Simulation summary

crystal & symmetry & system & functional & remark & result & experiment \\
\hline
HgZn5Te6 & Pm & - & r2SCAN meta-GGA & - & CBM effective mass 0.09 m_0 & - \\
TaNbAsP & Imm2 & +2% axial strain along [100] at fixed cross-section & GGA-PBE & - & avg. NN distance rNN 2.582 Å; shortest Ta–X distance (X in the first shell) 2.589 Å; distance from Ta to its farthest first-shell neighbor 2.639 Å & - \\
YSc2In3N6 & P3m1 & - & WC & - & computed Eg 1.24 eV & - \\
Mo2SSe3 & - & 2D form, uniaxial ε = +1.5% along the shortest lattice translation & GGA-PBEsol & - & strain energy per atom 2.218 meV/atom; 2D uniaxial stress σ (positive in tension) 1.662 N/m & - \\
NbSiC2 & R3m & - & GGA-PBE & - & density ρ 4.858 g cm⁻³; avg. NN distance rNN 1.966 Å; lattice parameter a 3.206 Å; average nearest-neighbor distance at the 4-coordinate Nb site 2.088 Å & - \\
Cs2RbInF6 & Fm-3m & -4.5% uniaxial strain along [111] & PBE+D3(BJ) & doubtful & hole eff. mass (directional harmonic avg.) 1.886 m_0 & - \\
YInAlN3 & P3m1 & - & PET-OMat-S (machine-learned potential) & - & frequency of the lowest Γ-point optical mode (negative values denote imaginary frequencies) 103.3 cm-1 & - \\
tin dioxide & - & 2D form & GGA-PBEsol & - & E_vac − E_VBM 8.40 eV & - \\
CdMgTe2 & P3m1 & - & DFT-LDA & - & atomic volume 32.4 Å³ per atom & - \\
cubic perovskite barium zirconate & - & ε_biax = +1% in the (110) plane & PBE0 & - & computed Eg (direct) 5.561 eV & unstrained BaZrO3 (cubic perovskite, Pm-3m): smallest direct gap = 4.89 eV (UV-visible transmittance) \\
GeZr2O6 & Immm & - & GGA-PBE & - & frequency of the lowest Γ-point optical mode (negative values denote imaginary frequencies) -294.9 cm-1 & - \\
Zn3InPAs2 & P-6m2 & - & RPBE & - & computed Eg 0.00 eV & - \\
Sn3ZnO4 & - & 2D form, isotropic in-plane strain of +4.5% & GGA-PBEsol & - & CBM effective mass 0.51 m_0 & - \\
Sn5Ge3 & Cm & +1% uniaxial strain along [010] & rSCAN & - & electronic DOS in a window of about ±0.2 eV centered on the Fermi energy 0.052 states/eV per atom & - \\
SbFeO3 & R3m & - & r2SCAN meta-GGA & - & hole eff. mass (directional harmonic avg.) 1.416 m_0; max. atomic spin moment ms 3.974 μB & - \\
delafossite cuprous aluminate & R-3m & - & GGA-PBEsol & - & computed Eg 1.93 eV & - \\